Computed values

- elemental antimony (Sb) (#12): HSE06+D3(BJ) theoretical band gap E$_g$ 0.00 eV; vs experimental value: Sb (amorphous): band gap = 0.1 eV
- AlSCl (#12): HSE06+D3(BJ) theoretical band gap E$_g$ 4.93 eV
- Cu$_2$As (#225): HSE theoretical band gap E$_g$ 0.00 eV
- ThCdNAs (#166), +1.5% uniaxial strain along [11-20], other dimensions held: revPBE0+SOC theoretical band gap E$_g$ 1.61 eV
- IrPtRh2 (P2/m): HSE theoretical band gap E$_g$ 0.00 eV
- LaSn$_2$ (#164): r²SCAN theoretical band gap E$_g$ 0.00 eV
- TiZrSnS$_6$ (#8): HSE06+D3(BJ) theoretical band gap E$_g$ 1.05 eV
- NbRuSb half-Heusler, -3.6% biaxial strain in the (001) plane, other dimensions held: HSEsol theoretical band gap E$_g$ 0.83 eV
- ordered GaP$_{0.8}$Sb$_{0.2}$ (#119): HSE theoretical band gap E$_g$ 1.44 eV
- fergusonite lanthanum orthoniobate, -2% biaxial strain in the (010) plane: r2SCANh theoretical band gap E$_g$ 5.09 eV; vs experimental value: unstrained LaNbO4 (monoclinic fergusonite, C2/c): band gap = 4.35 eV (powder, UV-vis diffuse reflectance)
- PbGe$_4$C (#156): HSEsol theoretical band gap E$_g$ 0.00 eV
- NiRhF$_6$ (#148), -2.4% biaxial strain in the (0001) plane: MS0 theoretical band gap E$_g$ 0.50 eV
- purple plague (AuAl2) (Fm-3m), +2.4% biaxial strain in the (001) plane, other dimensions held: r2SCAN-L theoretical band gap E$_g$ 0.00 eV; vs experimental value: unstrained AuAl2 (Fm-3m): band gap = 0 eV (a metal, no gap)
- SrBi$_2$O$_4$ (#12), -1.5% biaxial strain in the (100) plane: PBE0+SOC theoretical band gap E$_g$ 4.31 eV
- ordered Cd$_{0.5}$Hg$_{0.5}$S (#8), on the lattice of MgHgS2: HSE theoretical band gap E$_g$ 1.30 eV
- Y2ZrN3 (I4/mmm): HSE theoretical band gap E$_g$ 0.00 eV
- ZrNb$_4$ (#166): BLYP theoretical band gap E$_g$ 0.00 eV
- TaW2MoSi8 (Cmmm): r²SCAN theoretical band gap E$_g$ 0.00 eV
- Ba3SSe2 (Immm): GW (G0W0 from PBEsol) theoretical band gap E$_g$ 3.13 eV
- Mg2ScZrAu2Cu2 (P-4m2), on the lattice of Mg2ScZrAu2Ag2: HSE theoretical band gap E$_g$ 0.00 eV
- vanadium(IV) telluride (VTe$_2$) (#164), +1.2% shear strain between [1-100] and [0001]: HISS theoretical band gap E$_g$ 0.00 eV
- half-Heusler ScPdBi (#216): MS-B86bl theoretical band gap E$_g$ 0.19 eV
- ZrVGa (#129): revTPSS theoretical band gap E$_g$ 0.00 eV
- TaPt2SSe5 (P3m1), at 1 GPa: r²SCAN theoretical band gap E$_g$ 0.00 eV
- TiGeO4 (Cmmm), +1.5% uniaxial strain along [001]: DSH theoretical band gap E$_g$ 3.68 eV
- hcp titanium: SCAN theoretical band gap E$_g$ 0.00 eV; vs experimental value: band gap = 0 eV (a metal, no gap)
- CdMg$_4$S$_2$Te$_3$ (#8): DD-PBE0 theoretical band gap E$_g$ 2.82 eV
- Ta$_2$Nb$_7$ (#12), -2% biaxial strain in the (100) plane: HSE12s theoretical band gap E$_g$ 0.00 eV
- AgIn (#11): HSE theoretical band gap E$_g$ 0.00 eV
- BaZnSi (#194): PBEsol+U theoretical band gap E$_g$ 0.00 eV
- Ti4N3 (Cmmm), -1.5% uniaxial strain along [010]: r²SCAN theoretical band gap E$_g$ 0.00 eV
- ordered Hf$_{0.75}$Ti$_{0.25}$P (#156), at 7.5 GPa: PBEsol+DMFT theoretical band gap E$_g$ 0.00 eV